Q: What does DFT (r2SCAN) give for MoSiC2 in P3m1?
A: The Fermi velocity averaged over the Fermi surface is 4.104 10⁵ m/s.

Task: estimate the PET-OMat-S (machine-learned potential) result for monoclinic Ti5Al3N8 in C2/m.
Answer: ΔH_f -1.49 eV per atom

Task: estimate the DFT (PBEsol) result for B2 YRh in Pm-3m (uniaxially strained by -2.25% along [001], zero transverse strain).
Answer: lowest ω_opt(Γ) (< 0 if imaginary) 151.1 cm⁻¹

Task: estimate the DFT (r2SCAN) result for tetragonal Ba2FeTl2O6 in I4/mmm.
Answer: highest spin moment of any atom 3.560 μB

Task: estimate the DFT (PBE) result for monoclinic ordered In0.125Al0.875N in Pm (lattice fixed to that of GaAl7N8).
Answer: low-frequency dielectric constant 8.8

Task: estimate the PET-OMAD-S (machine-learned potential) result for orthorhombic Ti2Nb2Si3Ge in Pmm2 (remark: without LO-TO splitting).
Answer: maximum zone-center phonon frequency (no LO-TO splitting) 429 cm⁻¹

Q: What does DFT (PBE) give for trigonal MgGeZnO3 in P3m1?
A: The calculated minimum vertical band gap is 1.343 eV.

Task: estimate the hybrid DFT (HSE06) result for K2TaNbO6 in Amm2 (+0.75% biaxial strain in the (001) plane).
Answer: calculated minimum vertical band gap 3.130 eV

Task: estimate the GW (G₀W₀@PBE) result for cubic ordered Si0.625Ge0.375 in P-43m ((111) biaxial strain, ε = -2.4%).
Answer: calculated minimum vertical band gap 0.694 eV

Q: What does DFT (r2SCAN) give for Ba2ZrTiO6 in P4/mmm (-1% biaxial strain in the (110) plane)?
A: The calculated minimum vertical band gap is 2.819 eV.

Task: estimate the B3PW91 result for cubic ordered Sn0.125Si0.375Ge0.5 in P-43m ((111) biaxial strain, ε = -0.75%).
Answer: calculated minimum vertical band gap 1.399 eV

Q: What does DFT (PBEsol) give for trigonal GaAl2PAs2 in P3m1 ((0001) biaxial strain, ε = -1.2%)?
A: The strain perpendicular to the (0001) plane is 0.629 %.

Q: What does DFT (LDA) give for orthorhombic Zn7S6Se in Imm2 ((001) biaxial strain, ε = -1%)?
A: The calculated bandgap energy is 2.02 eV.

Q: What does PET-MAD-S 1.6 (machine-learned potential) give for cubic HfPtSi in F-43m?
A: The aggregate compressional wave velocity V_P is 4.703 km/s, the polycrystalline shear wave velocity is 2.382 km/s and the Θ_D (elastic) is 300.1 K.

Q: What does rSCAN give for rhombohedral ZnSiO3 in R32 (remark: doubtful: it includes the strain energy of another functional's geometry)?
A: The ΔH_f is -2.23 eV per atom.
Experimentally, ZnSiO3 (phase not stated) has a formation enthalpy of -1263 kJ/mol (298 K).

Q: What does AM05+U give for tetragonal EuBi3 in P4/mmm ((001) biaxial strain, ε = -0.75%)?
A: The net spin moment is 0.00 μB per atom.

Q: What does DFT (PBEsol) give for InGaSe2 in I222 (+1% uniaxial strain along [010], other dimensions held)?
A: The average nearest-neighbor distance ⟨d_NN⟩ is 2.663 angstrom, the shortest center-to-vertex distance in the Ga coordination polyhedron is 2.445 angstrom and the distance from gallium to the furthest atom in its first coordination sphere is 3.379 angstrom.

Task: estimate the PBE+D3(BJ) result for rhombohedral Cs4BiTaCl12 in R-3m.
Answer: V/N 32.7 A^3/atom

Task: estimate the SevenNet-0 (machine-learned potential) result for cubic K2CuGaCl6 in Fm-3m (remark: without LO-TO splitting).
Answer: maximum zone-center phonon frequency (no LO-TO splitting) 279 cm⁻¹

Q: What does DFT (r2SCAN) give for Hf2ZrNbO8 in R3m?
A: The V/N is 10.7 A^3/atom.

Task: estimate the HSE06@PBE result for monoclinic Mg3Zn3Al4N8 in C2 ([010] axis strained uniaxially by -3%).
Answer: calculated bandgap energy 3.26 eV

Q: What does PET-OMAD-S (machine-learned potential) give for trigonal NbPbC2 in P-3m1?
A: The lowest ω_opt(Γ) (< 0 if imaginary) is 21.95 cm⁻¹.

Task: estimate the r2SCAN+D3(BJ)-ATM result for cubic ordered InSb0.25P0.75 in P-43m.
Answer: lowest ω_opt(Γ) (< 0 if imaginary) 56.32 cm⁻¹

Task: estimate the PET-MAD-S 1.6+D3(BJ) (machine-learned potential) result for zinc-blende GeC in F-43m.
Answer: polycrystalline shear wave velocity 5.064 km/s and Θ_D (elastic) 729.0 K

Task: estimate the DFT (PBEsol) result for CoPt2Ni2Si4 in P3m1.
Answer: D(E) averaged from about 0.2 eV below to about 0.2 eV above E_F 0.480 states/eV per atom

Task: estimate the PET-OMat-S (machine-learned potential) result for NbRuB in P-62m.
Answer: V/N 12.4 A^3/atom

Q: What does DFT (r2SCAN) give for CuIn in Pm-3m?
A: The V/N is 17.0 A^3/atom.

Q: What does PBE0 give for monoclinic Ge7Se6Te in C2/m?
A: The calculated bandgap energy is 0.81 eV.

Q: What does DFT (LDA) give for an isolated sheet of ordered MoS1.5Se0.5 (in-plane strain: -1%, biaxial) (remark: doubtful)?
A: The IP is 5.75 eV.

Task: estimate the HSE06@PBE result for trigonal ordered WS1.5Se0.5 in P3m1.
Answer: calculated minimum vertical band gap 2.012 eV

Task: estimate the GFN1-xTB (tight binding) result for hexagonal VN in P6_3/mmc ((0001) biaxial strain, ε = -3%).
Answer: V/N 7.4 A^3/atom
When unstrained VN (Fm-3m) is measured, the volume is 8.79 Å³/atom (diffraction).

Q: What does GFN1-xTB (tight binding) give for monoclinic ordered Sn0.25Ge0.125Si0.625 in Cm ([100] axis strained uniaxially by -2%)?
A: The strain-induced change in total energy is 2.417 meV per atom and the applied uniaxial stress (σ > 0 for tension) is -1.546 GPa.